First-principles data

Task: estimate the HSE03 result for Zn4PtLa5 [P4/mmm, tetragonal].
Answer: density of states within about 0.2 eV of the Fermi level 0.807 states/eV per atom

Q: What does DFT-PBEsol give for an aluminum-on-gallium substitution (site 1 of 3) in Ga4AuIr3Sr2 [C222, orthorhombic] (1 out of 12)?
A: The density of states within about 0.4 eV of the Fermi level is 0.460 states/eV per atom.

Q: What does DFT-r2SCAN give for ScYLa2O6 [P-6m2, hexagonal]?
A: The formation energy is -3.52 eV per atom.

Q: What does HISS give for the (11-20) surface of ordered Cd0.8Zn0.2S [R3m, rhombohedral] (6.1 Å thick film)?
A: The calculated smallest direct gap is 3.261 eV.

Task: estimate the AM05 result for Ga11NbSe18 [P1, triclinic].
Answer: calculated gap between filled and empty levels 0.286 eV

Task: estimate the DFT-r2SCAN result for LiSiGeAs3 [Cc, monoclinic].
Answer: formation energy -0.24 eV per atom

Task: estimate the r²SCAN+D3(BJ) result for a neutral nitrogen monovacancy (next to 4 Sc and 2 Zr) in ZrSc3N4 [Cmmm, orthorhombic] (32 atoms per supercell, pure elements as reference).
Answer: formation energy 4.72 eV

Q: What does DFT-HSE06 give for a chlorine-on-oxygen substitution (site 1 of 3) in Pb2NaO6I [P21/c, monoclinic] (1 out of 24)?
A: The lattice constant a is 6.142 Å, the lattice constant b is 5.758 Å, the lattice constant c is 10.29 Å and the change in volume per atom is 6.438 %.

Task: estimate the DFT-PBEsol result for the (101) surface of AgPtZr4 [P4/mmm, tetragonal] (9.5 Å thick film).
Answer: surface energy 1.99 J/m²

Q: What does MACE-MPA-0 (machine-learned potential) give for the (110) surface of CuAgHf2 [P4mm, tetragonal] (7.0 Å thick film)?
A: The surface energy is 1.57 J/m².

Task: estimate the DFT-r2SCAN result for MnP-type MoAs [Pnma].
Answer: elastic Debye temperature 414.6 K

Task: estimate the BEEF-vdW result for the (010) surface of NiPt2Ti3Si3 [Imm2, orthorhombic] (12.2 Å thick film) (remark: doubtful: it includes the strain energy of another functional's geometry).
Answer: surface energy 2.04 J/m²

Task: estimate the DFT-HSE06 result for CrB4 [Immm, orthorhombic].
Answer: volume 7.2 Å³ per atom
Measurements on it find a volume of 7.48 Å³/atom (293 K, diffraction).

Task: estimate the DFT-HSE06 result for the (001) surface of Ru5Sc6Ge [Immm, orthorhombic] (13.5 Å thick film) (remark: doubtful: it includes the strain energy of another functional's geometry).
Answer: surface energy 2.33 J/m²

Q: What does MACE-MPA-0 (machine-learned potential) give for a zinc-on-nickel substitution in Ga8Ni4Ca [C2/m, monoclinic] (1 out of 8)?
A: The substitution energy is 1.10 eV.

Task: estimate the DFT-HSE06 result for the (11-20) surface of NiBaGe2 [R-3m, rhombohedral] (8.1 Å thick film).
Answer: density of states within about 0.2 eV of the Fermi level 0.441 states/eV per atom